DFT results

With a search for hops corrected in HSE06 (with a learned potential, which alone relaxed some or all structures), we obtain for CaPbTe2 in P4/mmm (ion: Pb, by: vacancy, directions: 1) a migration barrier for Pb by vacancies along the easiest path, by HSE06 of 1.90 eV.
With r2SCAN, we obtain for the (112) surface of LaPd2ZnAl in P4/nmm a surface energy of 1.10 J/m².
Calculations on CaZn2As2 in P-3m1 with r2SCAN+rVV10 yield a volume of 20.5 Å³ per atom. In experiments on it, the volume is 21.03 Å³/atom (diffraction).
Calculations on Ag3PO4 in P-43n with r2SCAN yield a calculated band gap of 0.59 eV.
With the RPA on formation and cohesion (on r2SCAN's orbitals), we obtain for C14 TiZn2 in P63/mmc a cohesive energy by the RPA of 2.42 eV per atom.
With a learned potential, quasi-harmonic to first order, on a structure that the potential relaxed and DFT didn't, we obtain for chalcopyrite CuAlS2 in I-42d a thermal expansion along c at 300 K by a learned potential of 2.6 10⁻⁶/K.
With r2SCAN+rVV10, we obtain for AgTe5 in Cmcm a volume of 29.4 Å³ per atom.
Calculations on Hf6RuSb2 in P-62m with r2SCAN yield a net moment of 0.00 μB per atom.
Calculations on Au4In3Sn2Sb in P3m1 with PBEsol yield a volume of 23.4 Å³ per atom.
Calculations on the (20-1) surface plane of BaAuO2 in C2/m with r2SCAN (remark: may be polar) yield a surface energy of 0.70 J/m².
Calculations on Sc3Ni4Si4 in Immm with r2SCAN yield a net moment of 0.00 μB per atom.
Calculations on PdSe4S2I2 in P-1 with optB86b-vdW yield an energy of formation of -0.05 eV per atom.